DFT results

At the PET-OMat-S (machine-learned potential) level, Zr2Co2Ga in C2/m, No. 12 shows a volume per atom of 16 Å³ per atom.
According to GGA-PBEsol, BaGe3Te2Se2 in Pm, No. 6 has a volume per atom of 28 Å³ per atom.
At the MACE-MPA-0 (machine-learned potential) level, PdPt3Se8 in R-3 shows a volume per atom of 20 Å³ per atom.
According to MACE-MPA-0 (machine-learned potential), CoPdNi4 in P4mm, No. 99 has a volume per atom of 12 Å³ per atom.
According to rev-vdW-DF2, In2Al2Ga2Te5Se in Cm has a volume per atom of 32 Å³ per atom.
According to PET-OMat-S (machine-learned potential), UPtGe in Imm2 has a volume per atom of 20 Å³ per atom. When UPtGe (Imm2) is measured, the volume is 19.36 Å³/atom (diffraction).
According to PET-OMAD-S (machine-learned potential), Nb2Zr2B3 in C2/m, No. 12 has a volume per atom of 15 Å³ per atom.
According to GGA-PBEsol, ScZrRh2 in Fm-3m, No. 225 has a volume per atom of 17 Å³ per atom.
At the PET-OMAD-S (machine-learned potential) level, Ca2AgSbS4 in P2/m, No. 10 shows a volume per atom of 22 Å³ per atom.
At the r²SCAN level, Sr3GaO in Pm-3m, No. 221 shows a volume per atom of 27 Å³ per atom.
At the PET-OMAD-S (machine-learned potential) level, MgZnCd4S2Se4 in Cm shows a volume per atom of 26 Å³ per atom.
At the r²SCAN level, CaMg5ZnCu in Imm2, No. 44 shows a volume per atom of 22 Å³ per atom.
At the rev-vdW-DF2 level, Sb3Se4 in C2/m, No. 12 shows a volume per atom of 27 Å³ per atom.
At the GGA-PBEsol level, TaNi5 in P2/m shows a volume per atom of 11 Å³ per atom.
At the PET-OMat-S (machine-learned potential) level, MnPt7Si2 in I4/mmm, No. 139 (remark: not the ground state) shows a volume per atom of 16 Å³ per atom.
At the MACE-MPA-0 (machine-learned potential) level, Nb3Mo3PbGe in R3 shows a volume per atom of 17 Å³ per atom.
According to r²SCAN+D3(BJ), Cs2IrFCl5 in I4mm, No. 107 has a volume per atom of 28 Å³ per atom.
According to SOGGA, Nb4MoNi in P4/mmm, No. 123 has a volume per atom of 16 Å³ per atom.
At the MACE-MPA-0 (machine-learned potential) level, PdPt2Ge4 in P2/m shows a volume per atom of 18 Å³ per atom.
According to SevenNet-l3i5 (machine-learned potential), FeRuPd6Ni4 in C2/m, No. 12 has a volume per atom of 14 Å³ per atom.
At the SevenNet-l3i5 (machine-learned potential) level, Sn4Te3Se in Pm-3m shows a volume per atom of 32 Å³ per atom.
According to PET-MAD-S 1.6 (machine-learned potential), Zr4SiC2 in Cmcm has a volume per atom of 16 Å³ per atom.
At the r²SCAN+SOC level, ScAlGe in P4/nmm, No. 129 shows a volume per atom of 18 Å³ per atom.
According to PET-OMAD-S+D3(BJ) (machine-learned potential), Sn2BiSbSe6 in R3 has a volume per atom of 26 Å³ per atom.